DFT results

According to r²SCAN, rutile germanium dioxide (remark: doubtful: it includes the strain energy of another functional's geometry) has a formation energy per atom of -1.86 eV/atom. Experimentally, it has a formation enthalpy of -2.004 eV/atom (298.15 K). At the PBEsol level, Li2TaNbO6 (P4/m) shows a formation energy per atom of -2.64 eV/atom. According to PBE, ordered Mg0.5Cd0.5Se (P63mc) has a formation energy per atom of -0.93 eV/atom. According to MACE-MPA-0+D3(BJ) (machine-learned potential), I2 Na1 O8 Rb1 (R3m) (remark: doubtful: it relaxed to a cell whose proportions differ from the given one's by over 8%) has a formation energy per atom of -0.83 eV/atom. At the PET-OMat-S+D3(BJ) (machine-learned potential) level, TiHfS2Se2 (P3m1) shows a formation energy per atom of -1.37 eV/atom. At the PBE level, Ga1 Hf2 Ni3 Ti3 (P63/mcm) shows a formation energy per atom of -0.23 eV/atom. At the MACE-MPA-0 (machine-learned potential) level, PtNi5Ge2Si4 (Pm) shows a formation energy per atom of -0.36 eV/atom. At the PET-OMAD-S (machine-learned potential) level, GeSi3 (R3) shows a formation energy per atom of 0.01 eV/atom.